Simulation summary

Formula  Space group  Case  Method  Result  experiment
Co3In2S2  R-3m  -  BLYP  atomic volume 17.3 Å³/atom  volume 15.93 Å³/atom (diffraction)
AuCdIn₈  C222, No. 21  -  RPBE  formation enthalpy -0.03 eV per atom  -
cubic barium titanate  -  -  rigid-ion Morse (force field)  polycrystalline longitudinal sound velocity 6.807 km/s; polycrystalline transverse sound velocity 3.812 km/s; Debye temperature from elastic constants 539.7 K  BaTiO3 (P4mm): longitudinal speed of sound 5.5 km/s, transverse speed of sound 2.9 km/s
Pr₂MnIr₅B₂  P4/mbm, No. 127  -  PBE  formation enthalpy -0.42 eV per atom  -
ordered Ta₀.₂₅Nb₀.₇₅Co₂  P4̄m2, No. 115  (001) plane strained biaxially by -3%  PBE  atomic volume 12.4 Å³/atom  -
ZnSn₃O₄  P4mm, No. 99  -  optB88-vdW  atomic volume 18.2 Å³/atom  -
Ba₂ZrPbO₆  P4/mmm, No. 123  -  MACE-MPA-0 (machine-learned potential)  G_VRH 67.09 GPa; aggregate Young's modulus Y (VRH) 170.6 GPa; C11 213.8 GPa; C12 89.26 GPa; C13 70.42 GPa; C33 232.7 GPa  -
zinc arsenide (Zn₃As₂)  P4₂/nmc, No. 137  -  r²SCAN  calculated energy band gap 0.23 eV  Zn3As2 (tetragonal): band gap 0.93 eV (300 K)
hafnium(IV) nitride (Hf₃N₄)  I4̄3d, No. 220  -  HSE06@PBE  calculated direct gap E_g,dir 3.061 eV  Hf3N4 (cubic (c-Hf3N4), I-43d): band gap 1.8 eV
Pd₂CuSn  P3m1, No. 156  -  PET-OMat-S (machine-learned potential)  G_VRH 19.92 GPa; aggregate Young's modulus Y (VRH) 56.18 GPa; C11 107.5 GPa; C12 89.41 GPa; C13 102.8 GPa; C33 183.5 GPa  -
Sn₂Zn₃O₅  Imm2, No. 44  -  SevenNet-l3i5 (machine-learned potential)  B_0 28 GPa  -
ordered YSc₀.₅In₀.₅N₂  R3̄m, No. 166  -  PBE  formation enthalpy -1.29 eV per atom  -
LaSi₂NbO₈  I4̄m2, No. 119  (100) plane strained biaxially by +0.8%  PBEsol  calculated direct gap E_g,dir 2.364 eV  -
AgLiSb₂F₁₂  R3̄m, No. 166  -  PBEsol  electron band mass 0.71 mₑ  -
lead titanate (PbTiO₃)  Amm2, No. 38  -  MACE-MPA-0 (machine-learned potential)  atomic volume 13.1 Å³/atom  PbTiO3 (P4mm): volume 12.63 Å³/atom (diffraction)
WVSeTe₃  P3m1, No. 156  in the unit cell of WMoSeTe₃  rSCAN  net magnetization 0.17 μB/atom  -